formula; symmetry; case; observed; method; result
Bi6Zn2Te4Se2S5; No. 164; neutral zinc vacancy defect; -; r2SCAN+rVV10; total magnetic moment change ΔM upon vacancy formation 0.00 μ_B
WS2 (tungsten disulfide); No. 194; -; -; HSE06+D3; magnetization M 0.00 Bohr magnetons per atom
MgS (magnesium sulfide); No. 160; -; MgS (cubic, Fm-3m): density = 2.68 g/cm³ (theoretical density); HSE06+D3; "calculated min. direct gap 4.72 eV; mass density 2.14 g/cm3; formation energy with respect to competing phases 110 meV per atom"
CaSb2O4; P42/mbc; (201) surface; -; DFT (r2SCAN); E_surf 0.44 J m-2
Y4HfN5; No. 164; -; -; DFT (r2SCAN); "elastic shear modulus 135 GPa; Young's modulus E 327 GPa"
RbCu2TaTe2Se2; No. 40; -; -; r2SCAN+rVV10; volume 28.4 Å3/atom
Ti33N40; P4/m; -; -; OFR2; calculated band gap 0.00 eV
(1 1 4)-oriented TaW3B4 surface; No. 44; -; -; DFT (r2SCAN); E_surf 3.04 J m-2
Ni12Ga4B; No. 229; -; -; DFT (r2SCAN); volume 10.9 Å3/atom
Mg3WO6; No. 14; -; -; hybrid DFT (HSE06); "calculated min. direct gap 4.78 eV; mass density 5.75 g/cm3; formation energy with respect to competing phases 64 meV per atom"
Sb8Te; No. 146; -; -; r2SCAN+D4; "elastic shear modulus 24 GPa; Young's modulus E 58 GPa"
Sc3C2; No. 12; -; -; DFT (r2SCAN); bulk elastic modulus 98 GPa
ordered Na0.5Li0.5BiSe2; No. 166; -; -; r2SCAN+rVV10; volume 25.1 Å3/atom
LaBe3H9; P1; -; -; DFT (r2SCAN); volume 9.3 Å3/atom
ZnSnN2 (zinc tin nitride); No. 157; (21-30) facet; -; r2SCAN+rVV10; E_surf 1.62 J m-2
ordered HfSn0.5Ge0.5O4; No. 121; -; -; DFT (r2SCAN); "elastic shear modulus 66 GPa; Young's modulus E 181 GPa"
Ti3WO9; No. 5; -; -; r2SCAN+U; magnetization M 0.00 Bohr magnetons per atom
SO2 (sulfur dioxide); No. 41; -; -; hybrid DFT (HSE06); calculated min. direct gap 4.97 eV
LiHg2GaTe4; No. 82; neutral mercury vacancy defect; -; r2SCAN+rVV10; total magnetic moment change ΔM upon vacancy formation 0.00 μ_B
CaTi4Sn3O12; No. 107; -; -; DFT (r2SCAN); magnetization M 0.00 Bohr magnetons per atom
Ba3PtZrS6; No. 15; -; -; hybrid DFT (HSE06); calculated min. direct gap 2.21 eV
Sn2P2Se6; R-3; -; Sn2P2Se6 (Pc): band gap = 2.0 eV (77 K); DFT (r2SCAN); calculated band gap 1.23 eV
CuScTi11O24; No. 2; -; -; r2SCAN+U; formation energy -3.20 eV atom⁻¹
SrAs2O6; No. 162; -; -; DFT (r2SCAN); bulk elastic modulus 126 GPa
ZrNiGe; P-62m; (20-21) surface, no spin; -; r2SCAN+rVV10; E_surf 2.06 J m-2
LiGeSeS; P-1; -; -; hybrid DFT (HSE06); calculated band gap 2.36 eV
(1 1 2)-oriented W4CoB4 surface; No. 12; spin-paired calculation; -; DFT (r2SCAN); WF 4.90 eV
La3Bi5O12; No. 217; -; -; DFT (r2SCAN); volume 18.3 Å3/atom
BiCo3O6; No. 12; spin-paired calculation; -; r2SCAN+U; mass density 7.05 g/cm3
LaOI; R-3m; -; LaOI (P4/nmm): optical gap = 4.82 eV (powder, diffuse reflectance edge); hybrid DFT (HSE06); calculated min. direct gap 3.71 eV
rhombohedral CsGeBr3; R3m; -; -; HSE06+D3; formation energy -1.23 eV atom⁻¹
LiSmSi; Pnma; -; -; RPBE; "Ead of H using RPBE -1.00 eV; ΔE_CO* (RPBE) -1.10 eV; DFT-RPBE adsorption energy of atomic hydrogen minus that of CO 0.10 eV"